Calculated properties

Q: What does HSE06 give for Mg3MoN4 [C2/m, no. 12]?
A: The calculated smallest direct gap is 3.407 eV.

Q: What does WC give for Nb2Co2SiGe [P-4m2, no. 115] (uniaxially strained by -2.4% along [001])?
A: The calculated band gap is 0.81 eV.

Q: What does PBEsol give for PtPdGeSi [P4mm, no. 99]?
A: The elastic constant C13 is 127.9 GPa, the elastic constant C33 is 363.3 GPa, the elastic constant C44 is 76.28 GPa, the Poisson's ratio (Hill average) is 0.337, the longitudinal speed of sound in a polycrystal is 4.731 km/s and the transverse speed of sound in a polycrystal is 2.346 km/s.

Q: What does HSE06 give for YGa [Cmcm, no. 63] (uniaxially strained by +2% along [100])?
A: The density of states within about 0.2 eV of the Fermi level is 0.620 states/eV per atom, the mean Fermi velocity is 3.300 10⁵ m/s, the energy relative to the unstrained cell is 2.682 meV/atom and the uniaxial stress, positive in tension is 1.795 GPa.

Task: estimate the PET-OMat-S (machine-learned potential) result for Zr2FeSi2 [C2/m, no. 12] (uniaxially strained by -0.5% along [001]).
Answer: energy relative to the unstrained cell 0.251 meV/atom and uniaxial stress, positive in tension -1.044 GPa

Q: What does r2SCAN give for HfPdAg [I4mm] (+0.5% uniaxial strain along [110])?
A: The mean transverse strain is -0.123 %.

Task: estimate the AM05 result for Cu2SnSb [P-6m2, no. 187].
Answer: formation energy -0.04 eV/atom

Task: estimate the PET-MAD-S 1.6 (machine-learned potential) result for Cs2TiF2Br2Cl2 [Fmmm, no. 69].
Answer: volume 30.1 Å³/atom

Task: estimate the PBEsol result for ZnAlPSe [R3m, no. 160].
Answer: static dielectric constant 10.3

Task: estimate the LDA result for C16H12Se2 [P21/c, no. 14] (remark: doubtful: the result may have an error that comes from the set-up or the analysis).
Answer: electron effective mass 5.80 m_e

Q: What does GFN1-xTB (tight binding) give for Ni2Co3RuSi4 [Pmm2, no. 25]?
A: The energy relative to the P2/m order is -52.61 meV/atom.

Q: What does r2SCAN give for MgHfPd2 [Fm-3m, no. 225]?
A: The elastic constant C44 is 56.33 GPa, the Poisson's ratio (Hill average) is 0.358, the longitudinal speed of sound in a polycrystal is 4.410 km/s, the transverse speed of sound in a polycrystal is 2.073 km/s and the elastic Debye temperature is 270.2 K.

Q: What does HSE06 give for barium boride [Pm-3m, no. 221]?
A: The volume is 11.0 Å³/atom.
Experimentally, it has a volume of 11.11 Å³/atom (diffraction).

Q: What does r2SCAN give for Sr4PBiS [I4mm]?
A: The volume is 35.4 Å³/atom.

Q: What does LDA give for MgTa2S4 [Imm2] (remark: doubtful: it includes the strain energy of another functional's geometry)?
A: The formation energy is -1.41 eV/atom.

Task: estimate the rVV10 result for C2I4O2Pt2 [C2/c, no. 15] (+1.6% (010) biaxial strain).
Answer: calculated band gap 1.37 eV

Q: What does PBEsol give for BaSrNb2O6 [Fm-3m]?
A: The formation energy is -2.99 eV/atom.

Q: What does HSE06+D3(BJ) give for C17H15PO4 [P1] (remark: doubtful)?
A: The hole mass (harmonic mean over directions) is 3.147 m_e.

Task: estimate the LDA result for Na2FeH4 [Fmmm, no. 69] (120° spiral spin structure).
Answer: volume 8.7 Å³/atom

Task: estimate the EV93 result for Cu2GaAlSe4 [C2, no. 5].
Answer: calculated band gap 1.00 eV
In the lab, CuAl0.5Ga0.5Se2 (alloy) shows a band gap of 2.21 eV (single crystal, 10 K, from A exciton series, wavelength-modulated reflectivity).

Task: estimate the r2SCAN result for Rb2PuO2Cl4 [C2/m, no. 12].
Answer: volume 27.0 Å³/atom
When it is measured, the volume is 26.12 Å³/atom (100 K, diffraction).

Q: What does PBEsol give for BaSrGa4O8 [P1]?
A: The volume is 15.0 Å³/atom.

Q: What does PBEsol give for MnCoZrSi2 [I-4m2]?
A: The formation energy is -0.72 eV/atom.

Q: What does HSE06 give for NbCo2Pt [Fm-3m]?
A: The density of states within about 0.2 eV of the Fermi level is 0.368 states/eV per atom, the spin polarisation near the Fermi level is 25.16 % and the largest spin moment on one atom is 2.002 μB.